Computed values

Crystal; Symmetry; System; Method; V/N [Å³/atom]; expt.
cubic CaTiO3; Pm-3m; at 16 GPa; GGA-PBEsol; 10.6; CaTiO3 (Pnma) at ambient pressure: volume 11.17 Å³/atom (298 K, diffraction)
ordered Mg₀.₅Zn₀.₅O; Ima2, orthorhombic; uniaxial strain ε = +1.5% along [010]; vdW-DF-C09; 12.1; -
TaMoSe₄; P-3m1, trigonal; -0.75% isotropic strain within the (0001) plane; PBE+D3(BJ); 20.3; -
TiNb₂N₃; Immm, orthorhombic; uniaxial strain ε = +1% along [001]; MACE-MPA-0 (machine-learned potential); 10.5; -